DFT results

Q: What does CHGNet 0.3.0 (machine-learned potential) give for ordered GeS₀.₅Te₀.₅ (Pm, no. 6)?
A: The V/N is 25.4 Å³ per atom.

Q: What does CHGNet 0.3.0 (machine-learned potential) give for ordered ZnS₀.₇₅Se₀.₂₅ (P3m1, no. 156) (at 4.5 GPa)?
A: The V/N is 19.9 Å³ per atom.

Task: estimate the PBEsol result for PbPdCo₂O₄ (P2/m, no. 10) (-0.75% uniaxial strain along [010]).
Answer: V/N 11.2 Å³ per atom

Task: estimate the PET-OMAD-S (machine-learned potential) result for InAl3Sb4 (Amm2) (+2% uniaxial strain along [001]).
Answer: V/N 30.6 Å³ per atom

Q: What does PBEsol give for Pt₃Ag₂Cu₇ (P-4m2, no. 115)?
A: The V/N is 13.2 Å³ per atom.

Q: What does PBE give for Li₇VSn (Cmmm, no. 65)?
A: The V/N is 17.8 Å³ per atom.

Q: What does PET-OMat-S (machine-learned potential) give for CuMnSb (I-4m2, no. 119)?
A: The V/N is 19.0 Å³ per atom.

Task: estimate the MACE-MPA-0 (machine-learned potential) result for Zr₃Si (P4₂/n, no. 86).
Answer: V/N 20.5 Å³ per atom

Task: estimate the PET-OMat-S (machine-learned potential) result for Pb₃SeTe₂ (C2/m, no. 12).
Answer: V/N 33.6 Å³ per atom

Q: What does PET-MAD-S 1.6 (machine-learned potential) give for delta-WN (P-6m2, no. 187) (-1% biaxial strain in the (0001) plane)?
A: The V/N is 10.0 Å³ per atom.
As measured, unstrained WN (P-6m2) has a volume of 10.23 Å³/atom (diffraction).

Task: estimate the PET-OMat-S (machine-learned potential) result for Cd5SSe2Te2 (R3m).
Answer: V/N 25.7 Å³ per atom

Task: estimate the SevenNet-l3i5 (machine-learned potential) result for Al5As2Sb3 (I-4m2) (+1% biaxial strain in the (001) plane).
Answer: V/N 28.1 Å³ per atom